Computed values

* ordered LaGe0.5Si0.5 (Amm2): HSE06 hybrid DFT computed band gap 0.00 eV
* Na3F2Cl (P-3m1): MS1 computed band gap 4.71 eV
* alpha-SnS (Pnma), -2.25% uniaxial strain along [010], other dimensions held: B3PW91 computed band gap 1.65 eV; vs experimental value: unstrained SnS (alpha-SnS, orthorhombic Pnma): band gap 1.05 eV
* SiF4 (I-43m), at 6 GPa: MVS computed band gap 9.55 eV
* CuGaTeSe (Cc): r2SCANh computed band gap 1.21 eV; vs experimental value: CuGaTeSe (I-42d): band gap 1.5 eV (film, optical transmittance and reflectance)
* Pb2TaO4 (I4/mmm), at 2 GPa: TM computed band gap 0.00 eV
* ordered Ta0.25Nb0.75AsP (P1): DFT (PBEsol) computed band gap 0.00 eV
* BeZn3Se4 (Pm): GW (G0W0@HSE06) computed band gap 3.47 eV